| formula | space group | case | functional | computed Eg^dir [eV] | measured |
|---|---|---|---|---|---|
| B1 lead(II) telluride | - | (001) slab, 16.1 Å thick film | TPSS | 0.886 | bulk PbTe (rocksalt, Fm-3m): smallest direct gap = 0.32 eV (300 K, direct) |
| tetragonal ordered In0.5Ga0.5N | I-42d, No. 122 | (110) slab, 5.1 Å thick film | HSE06@PBE | 1.559 | In0.5Ga0.5N (alloy, wurtzite, P63mc): band gap = 1.75 eV (film, 295 K, optical absorption) |
| tetragonal GaAl2SbAs2 | I-4m2, No. 119 | - | HSE06@PBE | 1.659 | - |
| orthorhombic hafnium dioxide | Pca21, No. 29 | (100) slab, 10.4 Å thick film | HSE06@PBE | 5.910 | bulk HfO2 (monoclinic, P21/c): smallest direct gap = 5.61 eV (powder, 300 K, diffuse reflectance) |